DFT results

We ran DFT (LDA) on TiSi4C5 in R3m (at 4 GPa) and found that its ΔV/V0 is -1.755 %.
We ran PET-MAD-S 1.6 (machine-learned potential) on Bi1 Sb1 V6 in No. 187 (+1% isotropic strain within the (11-20) plane) and found that its volume is 16 A^3/atom.
When wurtzite zinc sulphide in No. 186 (+2.4% isotropic strain within the (0001) plane) is calculated with DFT-PBE, the εs is 10. In the lab, unstrained ZnS (β, F-43m) shows a static permittivity of 8.6 (300 K).
When Al2 C3 Ta5 in No. 166 is calculated with DFT-r2SCAN, the density of states N(E) averaged over approximately EF ± 0.2 eV is 0.176 states/eV per atom.
We ran DFT-PBE on Li4AgCl5 in I4/mmm and found that its computed smallest valence-to-conduction band gap at the same k-point is 3.813 eV.
We ran DFT-PBEsol on C1 Si1 Zr4 in No. 74 (+1.6% isotropic strain within the (001) plane) and found that its cell length a is 6.870 Å, its b-axis length is 7.132 Å, its lattice parameter c is 9.689 Å, its crystal density is 5.667 g/cm³, its ⟨dNN⟩ is 2.345 Å and its smallest first-neighbour distance of silicon is 2.562 Å.
We ran DFT-PBE on Cu3BiS3 in P212121 and found that its volume is 20 A^3/atom. In experiments on Cu3BiS3 (P212121), the volume is 19.26 Å³/atom (diffraction).
We ran DFT-r2SCAN on SnSi3 in P-4m2 (-1.5% biaxial strain in the (001) plane) and found that its ΔE vs. the undeformed cell is 4.933 meV per atom and its average in-plane stress (σxx + σyy)/2 (tensile > 0) is -2.264 GPa.
We ran HSE06@PBE on CaAl2ZrO6 in R32 and found that its computed smallest valence-to-conduction band gap at the same k-point is 5.700 eV.
When In2 N1 P1 in No. 115 is calculated with DFT-PBE, the E_form is 0.1 eV per atom.
We ran GFN1-xTB (tight binding) on a 2D slab of ordered MoS0.5Se1.5 (uniaxial strain of +3.2% parallel to the shortest primitive vector) and found that its ΔE vs. the undeformed cell is 7.104 meV per atom and its uniaxial membrane stress (negative in compression) is 2.127 N/m.
When zinc-blende boron phosphide is calculated with DFT-r2SCAN, the crystal density is 2.973 g/cm³, the ⟨dNN⟩ is 1.964 Å, the cell length a is 4.537 Å and the average nearest-neighbor distance at the 4-coordinate P site is 1.964 Å. As measured, it has a density of 2.97 g/cm³ (sphalerite, theoretical (X-ray) density) and a = 4.537 Å (zinc blende).